Simulation summary

According to SevenNet-0 (machine-learned potential), a neutral arsenic-on-aluminum antisite defect (site 3 of 3) in ordered In0.4Al0.6As (Cm) (pure-element reservoirs, 30-atom supercell) has a formation energy of 1.6 eV.

At the LDA level, L11 CuNi(11-20) (R-3m) (7.4 Å thick film) shows a work function of 4.9 eV.

At the rev-vdW-DF2 level, a sheet of In2ClBr (Amm2) (3 layers) shows a mean distance to the nearest neighbour of 2.944 Å, a height between the outermost atoms of 15.76 Å and a mean spacing of the layers of 6.136 Å.

At the PBE+D3(BJ) level, a free-standing 2D crystal of Bi2Sb2SeSTe4 (Cm) (3 ML) (remark: doubtful) shows an electron affinity of 5.5 eV.

At the PBEsol level, a free-standing 2D crystal of SnGeH (Br-terminated in place of the outermost H) (remark: doubtful: the k-points may have missed a band edge, or a crossing of bands) shows an ionization potential of 5.9 eV.

At the PET-OMat-S (machine-learned potential) level, TlSbPBr (R3m) shows a bulk modulus of 25 GPa.

At the HSE06@PBE level, a free-standing 2D crystal of orthorhombic germanium monosulfide (Pnma) (2 ML) shows an electron affinity of 3.2 eV. In the lab, GeS (Pnma) shows an electron affinity of 4.11 eV (photoemission ionisation energy minus band gap).

At the PBEsol level, CoNi2B3 (C2/m) shows a density of states within about 0.4 eV of the Fermi level of 0.386 states/eV per atom.

According to PBE+D3(BJ), a free-standing 2D crystal of β-gallium(II) sulfide (1 layer thick) has an electron effective mass of 0.53 m_e.

At the LDA level, a neutral Zn vacancy in Mg2ZnO3 (P-3m1) (24-atom cell) shows a net spin moment of the cell of 1.99 μB and a largest spin moment on one atom of 0.209 μB.

At the r2SCAN level, a (001) surface slab of magnesium oxide (thickness ≈ 10 Å, Ge substituted for the outermost Mg) shows an electron affinity of 3.1 eV.

According to LDA, KF (Fm-3m) has a calculated smallest direct gap of 5.949 eV. Experimentally, it has a band gap of 10.8 eV.

At the LDA level, an oxygen substitutional on carbon (next to 2 Hf and 4 Ta) in HfTaC2 (P4/mmm) (1 of 16 replaced) (remark: doubtful: it includes the strain energy of another functional's geometry) shows a substitution energy of -3.6 eV.

According to r2SCAN, BaCoMnGe2(010) (Fdd2) (5.3 Å thick film) has a largest spin moment on one atom of 3.697 μB.

At the PBE level, RuNi3N(010) (C2/m) (11.8 Å thick film) shows a surface energy of 2.2 J/m2.

At the rev-vdW-DF2 level, a nitrogen substitutional on sulfur in PtPdSe3S (P21) (1 of 4 replaced) shows a lattice constant a of 5.710 Å, a lattice constant b of 7.472 Å, a lattice constant c of 5.767 Å, a mean distance from the doped site to its 3 nearest neighbours of 2.052 Å and a change in volume per atom of -5.460 %.